With r²SCAN, we obtain for LaScGa2O6 (space group I-42m) a conduction-band effective mass of 1.54 m_0.
With PET-MAD-S 1.6 (machine-learned potential), we obtain for Cu2ZnHfSe4 (space group I-42m) an atomic volume of 22.8 Å³/atom.
With PET-MAD-S 1.6 (machine-learned potential), we obtain for Mg2Cu5 (space group I4/mmm) an arithmetic mean of the Voigt and Reuss shear moduli of 34.24 GPa, an isotropic Young's modulus in the Voigt–Reuss–Hill (VRH) scheme of 90.78 GPa, a stiffness matrix element C11 of 101.8 GPa, a stiffness matrix element C12 of 87.68 GPa, a stiffness matrix element C13 of 75.76 GPa and a stiffness matrix element C33 of 100.4 GPa.
With LDA, we obtain for fluorite-type CoSi2 (under +3% shear between [001] and [110]) (remark: without LO-TO splitting) a highest Γ-point phonon frequency of 356 cm⁻¹.
With GGA-PBEsol, we obtain for BaAl2SnO6 (space group R32) an E_f of -2.44 eV atom⁻¹.
Calculations on NiAl3 (space group R-3m) with GGA-PBE yield a mean carrier speed at the Fermi energy of 7.009 10⁵ m/s, an orientationally averaged unscreened plasma frequency of 6.156 eV, an in-plane Drude plasma frequency of 6.548 eV, a bare c-axis plasma frequency ωp,c of 5.285 eV, a bulk resistivity × MFP, directional mean of 11.64 10⁻¹⁶ Ω m² and a basal-plane ρλ of 10.79 10⁻¹⁶ Ω m².
Calculations on thortveitite-type In2Si2O7 ((001) plane strained biaxially by +2%, remaining dimensions unchanged) with HSE06@PBE yield a theoretical electronic band gap of 4.34 eV.
With MACE-MPA-0 (machine-learned potential), we obtain for Ag2CoSn (space group Pm) a compression modulus of 77 GPa.
Calculations on B2 ScAl (space group Pm-3m) (on the lattice of ScPt) with rev-vdW-DF2 yield a N(E) within ~0.2 eV of EF of 0.364 states/eV per atom, an arithmetic mean of the Voigt and Reuss shear moduli of 51.90 GPa, an isotropic Young's modulus in the Voigt–Reuss–Hill (VRH) scheme of 133.5 GPa, a stiffness matrix element C11 of 123.4 GPa, a stiffness matrix element C12 of 94.50 GPa and a stiffness matrix element C44 of 112.8 GPa.
Calculations on SbBN2 (space group P-6m2) with PET-OMat-S (machine-learned potential) (remark: doubtful: it includes the strain energy of another functional's geometry) yield an E_f of 1.50 eV atom⁻¹.
With HSE06@PBE, we obtain for 1T-SnSe2 (space group P-3m1) (under uniaxial strain of -2.25% in the [1-100] direction, other dimensions fixed) a theoretical electronic band gap of 0.81 eV. Experiment gives unstrained SnSe2 (1T layered hexagonal (trigonal), P-3m1) a band gap of 1.0 eV (optical absorption).
With GGA-PBEsol, we obtain for MgCdSn2O6 (space group R3) (+3% uniaxial strain along [0001]) a theoretical minimum vertical band gap of 1.758 eV.
With GGA-PBE, we obtain for KLiTa2O6 (space group R3) (under uniaxial strain of +3% in the [0001] direction, other dimensions fixed) a theoretical electronic band gap of 2.72 eV.
Calculations on a free-standing 2D crystal of ordered W0.5Mo0.5Se2 (+1.2% equibiaxial in-plane strain) with HSE06@PBE (remark: doubtful: the step to a band edge, which was taken from another method's bands, may not hold here) yield a theoretical minimum vertical band gap of 2.013 eV.
With TPSS, we obtain for a free-standing 2D crystal of MoO3 (+2% equibiaxial in-plane strain) a CBM depth below vacuum of 6.63 eV.
Calculations on LiBiTi2O6 (space group R3) ((0001) biaxial strain, ε = -1.5%) with GGA-PBE yield a conduction-band effective mass of 1.82 m_0.